DFT results

With PET-OMAD-S (machine-learned potential), we obtain for the (010) surface of Ir3Rh (C2/m) (6.8 Å film) a surface energy of 3.1 J m-2.
With r²SCAN, we obtain for germanium-site bismuth (site 4 of 5) in Ge5Si3 (P3m1) (substitution level 1/45) (remark: doubtful) a substitution energy E_sub of 1.6 eV.
With PBE+D3(BJ), we obtain for a (100) slab of argutite (germanium(IV) oxide) (13.3 Å thick) a calculated E_g^dir of 2.035 eV. When bulk GeO2 (rutile, P42/mnm) is measured, the band gap is 4.68 eV (10 K, optical absorption).
Calculations on a neutral Ni vacancy in Be4NiSi (F-43m) (24-atom cell, from the pure elements) with GGA-PBEsol yield a defect formation enthalpy ΔH_f of 2.4 eV.